{"formula": "C5H5NO3S", "sg": "P21/c", "case": "pressure: 1.5 GPa", "xc": "HSE06+D3", "calculated E_g (direct) [eV]": 4.334}
{"formula": "Mn3Ge", "sg": "P63/mmc", "case": "+1.6% uniaxial strain along [1-100]", "experimental value": "Mn3Ge (P63/mmc): ordered moment 2.5 μB (for Mn, roughly, at 100 K, by neutron diffraction, on a powder)", "xc": "r2SCAN", "N(E) within ~0.2 eV of E_F [states/eV per atom]": 0.613, "degree of spin polarisation around E_F [%]": -1.42, "largest atomic spin magnetic moment [Bohr magnetons]": 2.396}